DFT results

When Sb₂O₃ (#19) is calculated with r2SCAN shifted to the HSE06 gap, the photon energy hν at the 1 per micron onset of direct absorption is 3.89 eV, the calculated absorption threshold measured from the band-gap energy is 0.34 eV, the photon energy hν at the 10 per micron onset of direct absorption is 4.16 eV, the direct absorption coefficient at 589 nm is 0.00 per μm and the ideal PCE at 0.5 μm absorber thickness (direct transitions only) is 0.2 %.

We ran r²SCAN on Na₂MgPdH₆ (#123) and found that its number of 4d electrons per palladium atom in filled states is 9.2, its mean energy of the filled palladium 4d states measured from the Fermi level is -4.33 eV, its number of 1s electrons per hydrogen atom in filled states is 1.5 and its mean energy of the filled hydrogen 1s states measured from the Fermi level is -5.26 eV.

We ran r2SCAN+rVV10 on CaLa₃Se₄ (#221) and found that its real part of the dielectric constant at a wavelength of 633 nm is 0.08 and its ε″(633 nm) is 2.6.

When AlNSBr₃ (#14) is calculated with r2SCAN+rVV10, the avg. Bader vol. (Al) is 5.0 Å3, the avg. Bader vol. (N) is 14.5 Å3, the avg. Bader vol. (S) is 19.6 Å3 and the avg. Bader vol. (Br) is 40.2 Å3.

When LuSc₂Pd₄Si₄ (#71) is calculated with r²SCAN, the D(EF) is 0.46 per eV per atom.

We ran r2SCAN+U on K₂PuI₄Br₂ (#12) and found that its distance between the nearest plutonium and bromine atoms is 2.76 Å, its distance between the nearest plutonium and iodine atoms is 3.00 Å and its distance between the nearest potassium and bromine atoms is 3.31 Å.

We ran r2SCAN+rVV10 on LiTlSn₂I₆ (#146) and found that its formation energy is -0.69 eV atom⁻¹.

When C₂H₃MnN₉O (#14) is calculated with r2SCAN+rVV10, the average volume per atom is 9.7 Å3/atom. In the lab, C2H3MnN9O (P21/c) shows a volume of 10.25 Å³/atom (296 K, diffraction).

When HfPt8 (I4/mmm) is calculated with r²SCAN, the density of states at the Fermi level with spin-orbit coupling is 0.89 per eV per atom and the E_coh (SOC) is 5.79 eV atom⁻¹.

We ran r2SCAN shifted to the HSE06 gap on Ag₂TeO₃ (#14) and found that its static refractive index n(0) is 2.22, its high-frequency dielectric constant ε∞ is 4.93, its n(589 nm) is 2.31, its birefringence Δn at long wavelengths is 0.060, its birefringence at 589 nm is 0.067 and its Abbe number is 17.

When Hf4TiZn5 (P4/mmm) is calculated with r²SCAN, the average net Bader charge per Hf atom is 1.06 e, the average net Bader charge per Ti atom is 1.07 e and the average net Bader charge per Zn atom is -1.06 e.

When Ti₂TaZn (#123) is calculated with r²SCAN, the average volume per atom is 16.2 Å3/atom.